Calculated properties

zinc molybdate (ZnMoO4) (space group I4_1/a) (at 12 GPa) was studied in PBEsol+U (remark: doubtful: it relaxed to a cell whose proportions differ from the given one's by over 8%), where its volume equals 9 Å³ per atom. As measured, ZnMoO4 (P-1) at ambient pressure has a volume of 14.27 Å³/atom (diffraction).